Calculated properties

SiGe (R-3m) by r2SCAN → C33 185.3 GPa, C44 56.63 GPa, ν (Hill average) 0.203, Vickers hardness predicted by an empirical model 9.464 GPa, longitudinal acoustic velocity (polycrystalline average) 6.558 km/s, S-wave velocity of the polycrystalline material 4.004 km/s
tetragonal zircon BiVO4 (I41/amd), +1.2% uniaxial strain along [110] by PBE → V/N 14.8 Å³/atom; vs lab value: unstrained BiVO4 (I41/amd): volume 14.63 Å³/atom (diffraction)
ordered PbHf0.5Zr0.5O3 (P4/mmm, #123), under 6 GPa by GW (G₀W₀@PBE) → theoretical band gap 2.73 eV
L12 Pt3Sn (Pm-3m, #221) by PBE → incompressibility 195 GPa
In3Cu5O4 (C2/m), at 15 GPa by PBEsol → density of electronic states g(E) within roughly 0.4 eV on either side of the Fermi level 0.272 states/eV per atom
SnSi2Ge3 (I-4m2, #119), +1.5% isotropic strain within the (001) plane by LDA (remark: doubtful: the gap is so narrow that the bands may be crossed or inverted) → theoretical band gap 0.09 eV
zinc(II) chloride, two-dimensional (2D) nanosheet, -2% in-plane biaxial strain by r²SCAN+D3(BJ) → energy relative to the unstrained structure 8.094 meV per atom, average in-plane stress (tensile positive) -1.440 N/m
RuCoNi2Ge4 (Pm, #6), -1.5% isotropic strain within the (001) plane by PBEsol → longest Ge bond length in the first coordination shell 2.793 Å, ε_⊥ (normal to the (001) plane) 1.156 %
ZrV2SSe5 (P3m1, #156) by r2SCAN → density of electronic states g(E) within roughly 0.2 eV on either side of the Fermi level 0.402 states/eV per atom, spin polarization P close to the Fermi level 70.49 %, maximum site-projected spin moment 1.368 μB
CdSnHg2Te4 (Pmmm, #47) by PBEsol → V/N 27.9 Å³/atom
SrCd2P2 (P-3m1, #164) by HSE03 → theoretical band gap 1.29 eV; vs lab value: band gap 1.29 eV (a direct gap, at 298 K, by photoluminescence, on a powder)
ZnGeO2 (P4mm, #99) by LDA (remark: doubtful: it includes the strain energy of another functional's geometry) → E_f -1.24 eV per atom
Cu2SeTe (P-6m2) by LDA → density of electronic states g(E) within roughly 0.2 eV on either side of the Fermi level 0.580 states/eV per atom, average electron speed at the Fermi level 6.140 10⁵ m/s
SnSi6C7 (R3m, #160) by GFN1-xTB (tight binding) → theoretical band gap 2.01 eV
Cu2InGaO4 (P-3m1), +2.4% uniaxial strain along [1-100], other dimensions held by PBEsol → energy relative to the unstrained structure 3.582 meV per atom, longitudinal stress in uniaxial tension (+) or compression (−) 4.179 GPa
PbCd4S4Se (I-4m2) by LDA → m_e* 0.19 mₑ
trigonal BaSi2 (P-3m1), at 1 GPa by PBEsol → a 4.031 Å, cell length c 5.161 Å, mass per unit volume 4.426 g/cm³, mean nearest-neighbor separation 2.687 Å, shortest Ba–neighbor distance in the first coordination shell 3.266 Å, longest Ba bond length in the first coordination shell 3.266 Å; vs lab value: BaSi2 (P-3m1) at ambient pressure: a = 4.047, c = 5.33 Å (experimental value quoted from Evers); BaSi2 (high-pressure form, EuGe2 type, P-3m1): density 4.26 g/cm³
ZnBeSeTe (P3m1, #156) by r2SCAN → m_e* 0.18 mₑ
HgSn2 (Fm-3m, #225) by r2SCAN → V/N 28.8 Å³/atom
hexagonal pentamolybdenum trisilicide, -3% uniaxial deformation along [0001] by r2SCAN → density of electronic states g(E) within roughly 0.4 eV on either side of the Fermi level 0.740 states/eV per atom, energy relative to the unstrained structure 15.32 meV per atom, longitudinal stress in uniaxial tension (+) or compression (−) -11.42 GPa
TaNbC2 (P3m1) by r2SCAN → density of electronic states g(E) within roughly 0.4 eV on either side of the Fermi level 0.325 states/eV per atom
Sc3In2N5 (I4/mmm) by PBE0 → theoretical lowest direct band-gap energy E_dir 2.123 eV
rutile VO2 (P42/mnm), +2.4% biaxial strain in the (001) plane, other dimensions held by rev-vdW-DF2 → net magnetization 0.33 μB/atom
TiPtTe4 (P2/m), at 6 GPa by r2SCAN → density of electronic states g(E) within roughly 0.2 eV on either side of the Fermi level 0.468 states/eV per atom, spin polarization P close to the Fermi level 33.06 %, maximum site-projected spin moment 0.251 μB
ordered Sc0.5Ga0.5N (P-4m2, #115) by PBE → theoretical lowest direct band-gap energy E_dir 2.634 eV
CsBi2 (Fd-3m, #227) by PET-OMAD-S (machine-learned potential) → E_f -0.35 eV per atom
AlBNAs (P-6m2) by r²SCAN+D3(BJ)-ATM (remark: doubtful: it relaxed to a cell whose proportions differ from the given one's by over 8%) → E_f -0.31 eV per atom
Pd3Bi2S2 (C2/m, #12), cell parameters taken from Ni3Bi2S2 by PBE → mean nearest-neighbor separation 2.456 Å, ⟨d⟩ from the Pd site to its 2 NNs 2.339 Å
InGaSeTe (R3m) by MACE-MPA-0+D3(BJ) (machine-learned potential) → V/N 29.6 Å³/atom
cesium metaniobate (R3m, #160) by PBEsol → m_e* 1.52 mₑ
ordered TiNI0.5Br0.5 (Pmm2, #25) by SevenNet-0+D3(BJ) (machine-learned potential) (remark: without LO-TO splitting) → maximum zone-center phonon frequency (no LO-TO splitting) 499 1/cm
Ti (Im-3m) by r²SCAN+D3(BJ)-ATM → density of electronic states g(E) within roughly 0.2 eV on either side of the Fermi level 2.168 states/eV per atom, average electron speed at the Fermi level 3.081 10⁵ m/s